First-principles data

* SrIr2S4 [P2/c]: the learned potential PET-MAD, at its own relaxed structure and not DFT's mean atomic volume of the MLFF-optimized structure 21.20 Å³/atom, MLIP formation energy (MLIP-relaxed structures) -0.989 eV/atom, formation energy with respect to competing phases, with relaxations and energies from the same ML interatomic potential 89 meV/atom
* Ti2MnP2 [P4/nmm]: the learned potential PET-OMATPES, at its own relaxed structure and not DFT's mean atomic volume of the MLFF-optimized structure 14.13 Å³/atom, MLIP formation energy (MLIP-relaxed structures) -1.079 eV/atom, formation energy with respect to competing phases, with relaxations and energies from the same ML interatomic potential 73 meV/atom
* U2NiIr3 [P63/mmc]: the learned potential PET-OMATPES, at its own relaxed structure and not DFT's mean atomic volume of the MLFF-optimized structure 16.89 Å³/atom, MLIP formation energy (MLIP-relaxed structures) -0.615 eV/atom, formation energy with respect to competing phases, with relaxations and energies from the same ML interatomic potential 7 meV/atom
* FeGeBO5 [Pnma]: the learned potential PET-OMATPES, at its own relaxed structure and not DFT's mean atomic volume of the MLFF-optimized structure 9.59 Å³/atom, MLIP formation energy (MLIP-relaxed structures) -1.921 eV/atom, formation energy with respect to competing phases, with relaxations and energies from the same ML interatomic potential 50 meV/atom
* PtZrO4 [P2/c]: the learned potential PET-MAD, at its own relaxed structure and not DFT's mean atomic volume of the MLFF-optimized structure 11.76 Å³/atom, MLIP formation energy (MLIP-relaxed structures) -2.072 eV/atom, formation energy with respect to competing phases, with relaxations and energies from the same ML interatomic potential 109 meV/atom
* Sr3Y2Si3 [Cmcm]: the learned potential PET-MAD, at its own relaxed structure and not DFT's mean atomic volume of the MLFF-optimized structure 28.67 Å³/atom, MLIP formation energy (MLIP-relaxed structures) -0.442 eV/atom, formation energy with respect to competing phases, with relaxations and energies from the same ML interatomic potential 199 meV/atom
* Zn2TiO4 [Pbcn]: the learned potential PET-MAD, at its own relaxed structure and not DFT's mean atomic volume of the MLFF-optimized structure 10.97 Å³/atom, MLIP formation energy (MLIP-relaxed structures) -2.314 eV/atom, formation energy with respect to competing phases, with relaxations and energies from the same ML interatomic potential 78 meV/atom; vs measured: Zn2TiO4 (P4322): volume 10.81 Å³/atom (diffraction); Zn2TiO4 (spinel, Fd-3m): formation enthalpy -1652.1 kJ/mol (298.15 K)
* Cu2TaO4 [P-1]: the learned potential PET-MAD, at its own relaxed structure and not DFT's mean atomic volume of the MLFF-optimized structure 13.14 Å³/atom, MLIP formation energy (MLIP-relaxed structures) -1.791 eV/atom, formation energy with respect to competing phases, with relaxations and energies from the same ML interatomic potential 67 meV/atom